Computed values

WMo2 [P-3m1] | DFT-PBEsol | electronic density of states near the Fermi level (within about 0.2 eV): 0.552 states/eV per atom | mean Fermi speed: 7.646 10⁵ m/s
InGaSe$_2$, two-dimensional (2D) nanosheet, uniaxially strained by +3.2% along a shortest lattice vector | DFT-r2SCAN | E$_{strained}$ − E$_{unstrained}$: 6.177 meV per atom | in-plane uniaxial stress (+ tensile, − compressive): 1.832 N/m
Bi2Te3, sheet | HSE06@PBE | electron affinity: 4.29 eV
δ-MgB$_2$H$_8$, (100) in-plane biaxial strain of +1%, no out-of-plane cell relaxation | HSE06@PBE | calculated minimum direct energy gap: 6.675 eV
Ta$_2$W$_3$ [Fmmm, orthorhombic] | EAM (force field) | average volume per atom: 16.6 A^3/atom
GeSc2SeTe3 [Imm2], +0.75% uniaxial strain along [001] | DFT-PBEsol | largest Ge–ligand distance in the first coordination shell: 3.191 angstrom | strain averaged over the two transverse directions: -0.085 %
TaPbSe$_2$ [P$\bar{6}$m2, hexagonal] | DFT-PBEsol | length of lattice vector a: 3.420 angstrom | cell parameter along the c axis: 9.345 angstrom | ρ: 9.581 g/cm^3 | mean NN distance: 2.687 angstrom | shortest Pb nearest-neighbour distance: 3.016 angstrom | largest Pb–ligand distance in the first coordination shell: 3.016 angstrom [experiment: a = 3.447, c = 9.353 Å (295 K, powder X-ray diffraction)]
MgScPtSi [P6$_3$mc, hexagonal], -3% [1$\bar{1}$00] uniaxial strain | DFT-PBEsol | average volume per atom: 17.1 A^3/atom